Calculated properties

In experiments on CrSBr (Pmmn), the optical gap is 1.33 eV (film, 2 layers, 4 K, micro-photoluminescence). With LDA, we obtain for a sheet of CrSBr [Pmmn] (2 layers) (remark: doubtful: the gap is so narrow that the bands may be crossed or inverted) a calculated band gap of 0.12 eV.

Calculations on the (110) surface of Heusler VMn2Al [Fm-3m] (4.1 Å film) with r²SCAN (remark: doubtful) yield a surface energy of 2.02 J/m².

Calculations on N substituting for O (next to 3 Mg and 1 Zn) in MgZn2O3 [P3m1] (1 in 12) with LDA+U yield a net spin moment of the cell of 1 μB and a largest spin moment on one atom of 0.478 μB.

With GGA-PBEsol, we obtain for the ordered Hf0.5Zr0.5O2(110) surface [No. 88] (7.1 Å film) an ionization potential of 5.85 eV.

Calculations on the wurtzite beryllium selenide(11-20) surface (7.3 Å film) with LDA (remark: doubtful: it includes the strain energy of another functional's geometry) yield a surface energy of 0.65 J/m².

With GGA-PBEsol, we obtain for a neutral Ir-on-Mo antisite in MoIr [No. 187] (36-atom cell, Mo-rich) a formation energy of 0.13 eV.

Calculations on the CdInAlO4(11-20) surface [No. 160] (8.4 Å film) with PW91 yield an ionization potential of 5.82 eV.

With GGA-PBE, we obtain for the (110) surface of Al3PN2 [Cmc21] (10.1 Å film) a mean distance to the nearest neighbour of 1.962 Å, a distance between the film's outermost nuclei of 9.122 Å and a shortest distance between two atoms of 1.807 Å.